First-principles data

* Ta3Mo3Pt2 (R32): PBEsol lattice parameter along the a axis 7.127 Å, lattice constant c 8.771 Å, theoretical density 15.76 g/cm³, mean nearest-neighbor separation 2.591 Å
* Mg$_{2}$ZnO$_{3}$ (Immm): r2SCAN lattice parameter along the a axis 2.989 Å, b-axis lattice constant 4.221 Å, lattice constant c 8.958 Å, theoretical density 4.760 g/cm³, mean nearest-neighbor separation 2.096 Å, shortest O nearest-neighbour distance 2.089 Å
* Ba2Ta2O7 (Cmcm), at 20 GPa: r2SCAN lattice parameter along the a axis 3.942 Å, b-axis lattice constant 25.12 Å, lattice constant c 5.654 Å, theoretical density 8.882 g/cm³, mean nearest-neighbor separation 2.013 Å, average first-shell bond length around the Ba site 2.714 Å
* Mg$_{2}$C$_{3}$ (Pnnm): r2SCAN lattice parameter along the a axis 5.263 Å, b-axis lattice constant 6.402 Å, lattice constant c 3.717 Å, theoretical density 2.244 g/cm³, mean nearest-neighbor separation 1.671 Å, mean Mg–neighbor distance (5 nearest neighbors) 2.282 Å [expt.: a = 5.279 Å (powder X-ray diffraction, on the paper's own axes), density = 2.204 g/cm³ (X-ray)]
* Ta$_{3}$Sn (Pm$\bar{3}$n), uniaxial [111] strain of -0.5%: r2SCAN lattice parameter along the a axis 5.295 Å, theoretical density 14.80 g/cm³, mean nearest-neighbor separation 2.725 Å, shortest Sn nearest-neighbour distance 2.956 Å, maximum distance from Sn to its first-shell neighbors 2.964 Å [expt.: unstrained Ta3Sn (A15, Pm-3n): a = 5.277 Å (low state of order)]
* In2Al3AsBi4 (R3m): r2SCAN lattice parameter along the a axis 4.509 Å, lattice constant c 55.61 Å, theoretical density 6.213 g/cm³, mean nearest-neighbor separation 2.733 Å
* YZrB$_{4}$ (P6/mmm): r2SCAN lattice parameter along the a axis 3.219 Å, lattice constant c 7.449 Å, theoretical density 5.548 g/cm³, mean nearest-neighbor separation 2.117 Å
* KBiSe2 (R3m), at 3 GPa: r2SCAN lattice parameter along the a axis 4.160 Å, lattice constant c 22.95 Å, theoretical density 5.880 g/cm³, mean nearest-neighbor separation 2.996 Å
* NbCuNi$_{6}$ (Cmmm), at p = 2 GPa: r2SCAN lattice parameter along the a axis 5.083 Å, b-axis lattice constant 6.983 Å, lattice constant c 5.088 Å, theoretical density 9.354 g/cm³, mean nearest-neighbor separation 2.482 Å, shortest Cu nearest-neighbour distance 2.484 Å
* SrO$_{2}$ (Cmcm): r2SCAN lattice parameter along the a axis 5.151 Å, b-axis lattice constant 8.272 Å, lattice constant c 4.893 Å, theoretical density 3.811 g/cm³, mean nearest-neighbor separation 1.831 Å, shortest Sr nearest-neighbour distance 2.501 Å [expt.: SrO2 (I4/mmm): density = 4.78 g/cm³]
* NiPtAg$_{2}$O$_{4}$ (P2/m): HSE06 lattice parameter along the a axis 6.174 Å, b-axis lattice constant 2.931 Å, lattice constant c 6.365 Å, theoretical density 8.624 g/cm³, mean nearest-neighbor separation 1.994 Å, conventional unit cell angle β 116.9 deg
* TiPtAl (P6$_{3}$/mmc), uniaxial [11$\bar{2}$0] strain of +1.2%: r2SCAN lattice parameter along the a axis 4.407 Å, lattice constant c 5.422 Å, theoretical density 9.754 g/cm³, mean nearest-neighbor separation 2.597 Å, shortest Al nearest-neighbour distance 2.540 Å, maximum distance from Al to its first-shell neighbors 2.901 Å [expt.: unstrained TiPtAl (P63/mmc): a = 4.393, c = 5.484 Å (single crystal, single-crystal X-ray diffraction)]